Mg1 Pb2 S3 Sn1 Te1 [No. 2]
functional: PET-OMAD-S (machine-learned potential)
bulk elastic modulus: 48 GPa

Y3ZnN [Cmcm]
functional: GGA-PBEsol
bulk elastic modulus: 78 GPa

Ge2 Sb2 Sr1 [No. 12]
functional: r²SCAN
bulk elastic modulus: 41 GPa

Ba1 Ca1 Pb1 Sr1 Te4 [No. 10]
functional: r²SCAN
bulk elastic modulus: 36 GPa

Ni1 Pd1 Pt2 Zr4 [No. 6]
functional: SevenNet-l3i5 (machine-learned potential)
bulk elastic modulus: 144 GPa

Al3 Ga2 In2 N7 [No. 8]
functional: PET-OMAD-S (machine-learned potential)
bulk elastic modulus: 171 GPa

ordered TiCrAl₀.₅Ga₅.₅ [No. 42]
functional: MACE-MPA-0 (machine-learned potential)
bulk elastic modulus: 97 GPa

Al2 As1 Ga1 Sb2 [No. 8]
functional: N12
bulk elastic modulus: 59 GPa

ordered Cd₀.₄Hg₀.₆S₀.₆Se₀.₄ [No. 44]
functional: GGA-PBEsol
bulk elastic modulus: 57 GPa

rock-salt GaAs [Fm-3m]
functional: GFN1-xTB (tight binding)
bulk elastic modulus: 70 GPa
experiment: GaAs (F-43m): bulk modulus = 75.5 GPa

Nb1 Ni1 [No. 129]
functional: GGA-PBEsol
bulk elastic modulus: 209 GPa

Cl6 Nb1 Rb1 [No. 166]
functional: PET-MAD-S 1.6 (machine-learned potential)
bulk elastic modulus: 13 GPa

K2CuSb [Cmcm]
functional: GGA-PBEsol
bulk elastic modulus: 20 GPa

Co1 Ge2 Ir1 Ta2 [No. 26]
functional: PET-OMat-S (machine-learned potential)
bulk elastic modulus: 221 GPa

Ru3Rh4Co7 [P3m1]
functional: MACE-MPA-0 (machine-learned potential)
bulk elastic modulus: 241 GPa

Hf4 Ru5 Sn1 [No. 123]
functional: GGA-PBEsol
bulk elastic modulus: 213 GPa

Ca1 Cd1 Mg2 Te4 [No. 139]
functional: PET-MAD-S 1.6 (machine-learned potential)
bulk elastic modulus: 45 GPa

TiNb2Ge6 [C222]
functional: GGA-PBEsol
bulk elastic modulus: 150 GPa

Bi1 Fr1 Pb1 [No. 44]
functional: PET-MAD-S 1.6 (machine-learned potential)
remark: doubtful: it relaxed to a cell whose proportions differ from the given one's by over 8%
bulk elastic modulus: 12 GPa

ordered Cd₀.₄Zn₀.₆S₀.₆Se₀.₄ [No. 160]
functional: PET-MAD-S 1.6 (machine-learned potential)
bulk elastic modulus: 61 GPa

Ba1 Ge2 Rh1 Sn1 [No. 42]
functional: GGA-PBEsol
bulk elastic modulus: 83 GPa

Pd1 Sc1 Y1 [No. 62]
functional: GGA-PBEsol
bulk elastic modulus: 80 GPa

ordered In₀.₈Al₀.₂P [No. 119]
functional: PET-OMAD-S (machine-learned potential)
bulk elastic modulus: 68 GPa

ordered Rb₀.₅K₀.₅BiO₂ [No. 5]
functional: GGA-PBEsol
bulk elastic modulus: 28 GPa

FeN2 [Pnnm]
functional: MACE-MPA-0 (machine-learned potential)
remark: doubtful: it relaxed to a cell whose proportions differ from the given one's by over 8%
bulk elastic modulus: 241 GPa
experiment: bulk modulus = 344 GPa (powder X-ray diffraction in a diamond anvil cell)

Al2 Ca1 Pd3 [No. 191]
functional: vdW-DF2
bulk elastic modulus: 88 GPa

F8 Ni1 Pd2 [No. 12]
functional: MACE-MPA-0 (machine-learned potential)
remark: not the ground state
bulk elastic modulus: 64 GPa

FrCsH2O2 [Cm]
functional: HSE06
bulk elastic modulus: 11 GPa

Ta4Re2MoIr [Pmmm]
functional: r²SCAN
bulk elastic modulus: 281 GPa

Ca5 Nb1 O6 [No. 12]
functional: SevenNet-0 (machine-learned potential)
bulk elastic modulus: 112 GPa

La6 Rh1 Sn2 [No. 189]
functional: GGA-PBEsol
bulk elastic modulus: 52 GPa

Al2 Ir1 V1 [No. 225]
functional: GGA-PBEsol
bulk elastic modulus: 187 GPa